YCoC (space group P42/mmc), (101) surface by PBEsol → vacuum work function 3.11 eV
ZnHf2O5 (space group No. 62) by PET-MAD, harmonic, on a structure that the potential relaxed and DFT didn't → lowest Γ-point optical phonon frequency from a machine-learned potential (negative if imaginary) 14 1/cm, ω_max(Γ) (MLIP, no LO-TO splitting) 735 1/cm, MLIP-predicted frequency of the softest cell-doubling mode (negative for an unstable mode) 17 1/cm, largest imaginary phonon frequency from a machine-learning potential (given as negative, 0 if none) 0 1/cm, MLIP maximum phonon frequency 737 1/cm, ⟨ωph⟩ (ML potential) 352 1/cm
NiTi2V2N3 (space group No. 11) by r2SCAN → average volume per atom 10.0 Å^3/atom
Ca3LaGaSb4 (space group No. 36) by r2SCAN → average volume per atom 31.3 Å^3/atom
SrO2 (space group C2) by r2SCAN → net spin moment 0.00 μ_B/atom
gallium tantalate (space group No. 88) by r2SCAN → net spin moment 0.00 μ_B/atom
ScCrTaO7 (space group No. 1) by r2SCAN+rVV10 → average volume per atom 15.3 Å^3/atom
Si3S4 (space group No. 119) by r2SCAN+rVV10 → formation energy per atom -0.58 eV atom⁻¹
Sr2LaTaO6 (space group P21) by HSE06 → calculated smallest direct gap 5.97 eV, calculated band gap including spin-orbit coupling 5.76 eV
Cs2In3 (space group I4/mmm) by r2SCAN+rVV10 → formation energy per atom -0.31 eV atom⁻¹
SrCuMn2O5 (space group P21/c) by r2SCAN+U → largest local moment 3.30 Bohr magnetons, μ0M 0.00 T, energy gain of the FM state over the most stable alternative spin configuration -37 meV per magnetic atom
V3Rh5 (space group Pbam) by r2SCAN → mass density 10.24 g/cm^3, atomisation energy per atom 5.56 eV atom⁻¹, electronic density of states at the Fermi level N(EF) 0.716 per eV per atom
GdTiO3 (space group No. 62) by r2SCAN+U → largest local moment 6.83 Bohr magnetons, μ0M 1.18 T, energy gain of the FM state over the most stable alternative spin configuration -25 meV per magnetic atom [experiment: saturation moment per atom = 1.216 μB (single crystal, 5 K, vibrating-sample magnetometry at 9 T)]
PNTe (space group No. 2) by r2SCAN+rVV10 → formation energy per atom -0.14 eV atom⁻¹
Mn2Zr3O8 (space group P4332), double counting: following, bands: pbesol, kelvin: 600 by PBEsol+DMFT at 600 K → DMFT magnetic-ion character of the band-edge states (lesser of the two edge values, 0 if there is no gap or a broad band defines it) 6 %, DMFT average long-lived local moment per Mn atom 4.82 Bohr magnetons
CuPtS2 (space group No. 115) by r2SCAN+rVV10 → formation energy per atom -0.38 eV atom⁻¹
Ca5YNi3O12 (space group No. 5) by r2SCAN → net spin moment 0.00 μ_B/atom
Th4CoPd14In (space group No. 12) by PBEsol (remark: the magnetic order is undecided) → largest local moment 0.49 Bohr magnetons, μ0M 0.00 T, unsigned degree of spin polarisation at EF 0.00 %, energy gain of the FM state over the most stable alternative spin configuration -1 meV per magnetic atom
InSiPS2 (space group No. 16) by r2SCAN → mass density 3.07 g/cm^3, signed distance to the hull of all other phases (positive above) 25 meV/atom, atomisation energy per atom 3.85 eV atom⁻¹
GeTaN3 (space group No. 148) by r2SCAN → average volume per atom 10.6 Å^3/atom
La2BeGeSiB (space group No. 186), (10-10) surface by PBEsol → surface formation energy 1.39 J/m2
TaNb2Te5 (space group No. 12) by r2SCAN+rVV10 → mass density 8.06 g/cm^3, signed distance to the hull of all other phases (positive above) 22 meV/atom, atomisation energy per atom 4.79 eV atom⁻¹, electronic density of states at the Fermi level N(EF) 0.31 per eV per atom
V2SiO4 (space group No. 227), (1 0 0) surface by r2SCAN → valence band maximum below the vacuum level 4.17 eV
Ca2Co3RuGa3Ge (space group Pmm2), (103) surface by r2SCAN → surface formation energy 1.16 J/m2
Cu3PdSbSe5 (space group No. 19) by HSE06+D3 → average volume per atom 19.9 Å^3/atom
La2MoO5 (space group No. 83) by r2SCAN → modulus of elasticity in shear 54 GPa, modulus of elasticity in tension 144 GPa
AgCo(SeO3)2 (space group P21/c) by r2SCAN+U → average volume per atom 12.6 Å^3/atom
YMn3AlB (space group No. 38) by r2SCAN → average volume per atom 15.1 Å^3/atom
Cs6Te2S (space group I4/mmm) by r2SCAN+rVV10 → net spin moment 0.00 μ_B/atom
magnesium cyanamide (space group No. 62) by a fit to the RPA's screening (on r2SCAN's bands) → range-separation parameter 1.41 Å⁻¹
bismuth zinc titanate (space group No. 12) by r2SCAN+D4 → average volume per atom 15.8 Å^3/atom
MgAg4 (space group No. 87) by r2SCAN+rVV10 → mass density 8.85 g/cm^3, atomisation energy per atom 2.99 eV atom⁻¹, electronic density of states at the Fermi level N(EF) 0.268 per eV per atom